optB88-vdW predicts that KB2BiO6 in R-3 has an electron effective mass of 1.17 m_e. GAM predicts that Nb4P5 in I4/m (-1% biaxial strain in the (001) plane) has a V/N of 15.6 Å3/atom. LDA predicts that the nickel tantalum fluoride NiTaF6 in I4/mmm has a mean density of states in a window of roughly ±0.4 eV centred on EF of 0.663 states/eV per atom, a DOS spin polarization near EF of -55.93 % and a largest atomic spin magnetic moment of 1.080 μ_B. PBEsol predicts that the ruthenium tantalum carbide Ru2Ta2C3 in C2/m has a Debye temperature derived from elastic moduli of 467.6 K. B3LYP gives the gallium aluminum arsenide Ga4Al3As7 in R3 (remark: doubtful: the result may owe much to the strain of another method's geometry) a theoretical Eg (direct) of 2.262 eV. r2SCAN predicts that Co3CuAl4 intermetallic in P4/mmm (+2.4% uniaxial strain parallel to [100]) has a c of 11.57 Å, a density ρ of 6.159 g/cm3, a mean nearest-neighbor separation of 2.466 Å, a distance from copper to the closest atom in its first coordination shell of 2.553 Å, a longest Cu bond length in the first coordination shell of 2.963 Å and a mean transverse strain ε_trans of -0.724 %. r2SCAN gives the barium iridium rhodium oxide BaIrRhO6 in P312 a formation energy from the elements of -1.40 eV per atom. EAM (force field) gives TiCo5 intermetallic in Cm a V/N of 12.1 Å3/atom. HSE06 gives Pb2ZrTiN4 in P4mm a V/N of 15.2 Å3/atom. r2SCAN+D4 predicts that the indium gallium sulfide InGa3S4 in R3m has a hole effective mass (harmonic mean over directions) of 0.449 m_e. HSE06 gives Co6PtNi in C2/m (-1.2% uniaxial strain along [100]) a theoretical bandgap energy of 0.00 eV. AM05 predicts that BaSr2Ca3 intermetallic in P4/mmm has a mean density of states in a window of roughly ±0.2 eV centred on EF of 1.512 states/eV per atom. PET-OMat-S+D3(BJ) (machine-learned potential) predicts that Sc4C3 in I-43d (+0.5% biaxial strain in the (001) plane) has an E_strained − E_unstrained of 0.422 meV atom⁻¹ and an average in-plane normal stress (+ tensile, − compressive) of 1.028 GPa. r2SCAN gives Sc2SbPO6 in R3m a density ρ of 3.845 g/cm3, a mean nearest-neighbor separation of 1.864 Å, a unit-cell parameter a of 5.781 Å, a c of 15.15 Å and a mean distance between the phosphorus site and the 3 closest atoms of 1.655 Å. PBEsol+DMFT gives SnMn2SeS2 in C2/m (at the lattice parameters of SnPt2SeS2) a largest screened d-shell local moment in the paramagnetic phase of 4.356 μ_B and a maximum equal-time d-shell moment of 4.415 μ_B. SevenNet-0 (machine-learned potential) predicts that TiMn2Ga in Fm-3m has a bulk modulus K of 169 GPa. PET-OMAD-S (machine-learned potential) predicts that LaPdAl intermetallic in P-6m2 (remark: doubtful: it relaxed to a cell whose proportions differ from the given one's by over 8%) has a Hill shear modulus of 9.77 GPa, a Hill Young's modulus EH of 28.02 GPa, a C11 of 110.3 GPa, a C12 of 103.5 GPa, a C13 of 55.48 GPa and a C33 of 61.71 GPa. CHGNet 0.3.0+D3(BJ) (machine-learned potential) gives Sr3Al3Si2VO14 in P321 a V/N of 12.4 Å3/atom. r2SCAN predicts that the magnesium cadmium sulfide MgCdS2 in Amm2 has a bulk modulus K of 28 GPa. TPSS gives ZrRhPdPt intermetallic in Pmmm a mean density of states in a window of roughly ±0.2 eV centred on EF of 0.756 states/eV per atom and a Fermi-surface average of vF of 3.327 10⁵ m/s. PBEsol+SOC gives ZrNiGe in P4/nmm a mean density of states in a window of roughly ±0.2 eV centred on EF of 0.536 states/eV per atom. MEAM (force field) gives Mn4Fe3Ni intermetallic in P-4m2 a C44 of 67.95 GPa, a Poisson's ratio νH in the Hill approximation of 0.357, a polycrystalline longitudinal sound velocity of 5.298 km s⁻¹, a speed of sound (shear waves, polycrystal) of 2.496 km s⁻¹ and a Debye temperature derived from elastic moduli of 365.0 K. r2SCAN predicts that Sn3STe2 in Cm has a hole effective mass (harmonic mean over directions) of 0.090 m_e, a Hill shear modulus of 18.13 GPa, a Hill Young's modulus EH of 44.90 GPa, a Poisson's ratio νH in the Hill approximation of 0.238 and a polycrystalline longitudinal sound velocity of 3.007 km s⁻¹. PET-MAD-S 1.6 (machine-learned potential) predicts that ZnSiO3 ilmenite has a V/N of 8.9 Å3/atom. When ZnSiO3 (C2/c) is measured, the volume is 11.05 Å³/atom (diffraction). PET-OMat-S (machine-learned potential) gives the bismuth sulfide BiS2 in C2/m (at 4 gigapascals) a V/N of 22.4 Å3/atom. HSEsol predicts that the zirconium ruthenium cobalt germanide ZrRuCoGe in F-43m has a mean density of states in a window of roughly ±0.2 eV centred on EF of 0.240 states/eV per atom, a DOS spin polarization near EF of 99.43 % and a largest atomic spin magnetic moment of 1.491 μ_B. PBEsol gives Fe4Pt3Mn intermetallic in Pmmm a mean density of states in a window of roughly ±0.2 eV centred on EF of 0.998 states/eV per atom, a DOS spin polarization near EF of -23.62 %, a Hill shear modulus of 72.73 GPa, a Hill Young's modulus EH of 192.1 GPa, a largest atomic spin magnetic moment of 3.051 μ_B and a Poisson's ratio νH in the Hill approximation of 0.320. AM05 predicts that Ca3YPt4 intermetallic in I4/mmm (+1.5% uniaxial strain parallel to [001]) has a mean density of states in a window of roughly ±0.2 eV centred on EF of 0.312 states/eV per atom. WC predicts that the strontium oxide SrO in P63/mmc has a hole effective mass (harmonic mean over directions) of 0.770 m_e and a median ħω of optical transitions of 8.074 eV. r2SCAN+SOC gives the hafnium chromium nitride HfCr3N2 in P4mm (remark: doubtful) a magnetization M of 0.46 μ_B/atom. DSH predicts that the sodium chromium selenide NaCrSe2 in P-3m1 (at 4.5 gigapascals) has a largest atomic spin magnetic moment of 3.133 μ_B. Experiment gives NaCrSe2 (R-3m) at ambient pressure an ordered moment of 2.36 μB (for Cr, powder neutron diffraction). HSE06 gives the rubidium lithium sulfide RbLi3S2 in C2/m (ε_biax = +0.75% in the (100) plane) a longest Li bond length in the first coordination shell of 2.809 Å and a relative change in the (100) interplanar spacing of -0.639 %.